Computed values

Experimentally, ZnTe (F-43m) has a volume of 28.22 Å³/atom (diffraction). At the Stillinger-Weber (force field) level, ZnTe (P6422, no. 181) (remark: doubtful: it relaxed to a cell whose proportions differ from the given one's by over 8%) shows a V/N of 26.8 A^3/atom.
According to HSE06, PbHSeBr (P63mc, no. 186) has a V/N of 29.4 A^3/atom.
At the PBEsol level, Sc2HfPd (P4/mmm, no. 123) shows a V/N of 19.7 A^3/atom.
At the r²SCAN level, CrMn2Co (Fm-3m) (+0.8% biaxial strain in the (110) plane) shows a V/N of 13.1 A^3/atom.